First-principles data

In6N2P2SbAs (P1, #1); DFT-PBEsol; V/N 23.2 Å³ per atom
Zr6CuAg (Pm-3, #200); DFT-HSE06; V/N 20.8 Å³ per atom
pyroxene-type BiGaO3, under uniaxial strain of -2.4% in the [001] direction; DFT-PBEsol; V/N 13.7 Å³ per atom
HfWSi (Pnma, #62); PET-OMAD-S (machine-learned potential); V/N 16.2 Å³ per atom
NiAl2 (P-62m, #189); DFT-HSE06; V/N 13.2 Å³ per atom
RbMgAgTe2 (I-4m2, #119); DFT-r2SCAN; V/N 32.3 Å³ per atom
AsSeCl (P3m1, #156), biaxially strained by -1.5% in the (0001) plane; r2SCAN+D3(BJ); V/N 23.5 Å³ per atom
W2Mo2Si7Ge (I4mm), at 1.5 GPa; DFT-r2SCAN; V/N 13.5 Å³ per atom
Ga2Al2BP5 (R3m, #160); GFN1-xTB (tight binding); V/N 20.0 Å³ per atom
ScGa2N3 (Imm2, #44); DFT-r2SCAN; V/N 12.4 Å³ per atom
Sr2YNbO6 (C2/m, #12); DFT-HSE06; V/N 14.0 Å³ per atom [observed: Sr2YNbO6 (P21/c): volume = 14.05 Å³/atom (293 K, diffraction)]
Pb3S2Se (C2/c); rev-vdW-DF2; V/N 28.2 Å³ per atom
ScZrBi (P4/nmm, #129); rVV10; V/N 25.0 Å³ per atom
Pb3SnSe4 (P4/mmm, #123); DFT-PBEsol; V/N 27.9 Å³ per atom
Ti6N (P-31m, #162), biaxially strained by +1% in the (0001) plane; GFN1-xTB (tight binding); V/N 15.8 Å³ per atom
BaMg3La2 (P4/mmm, #123), under uniaxial strain of -1.5% in the [110] direction; DFT-HSE06; V/N 34.5 Å³ per atom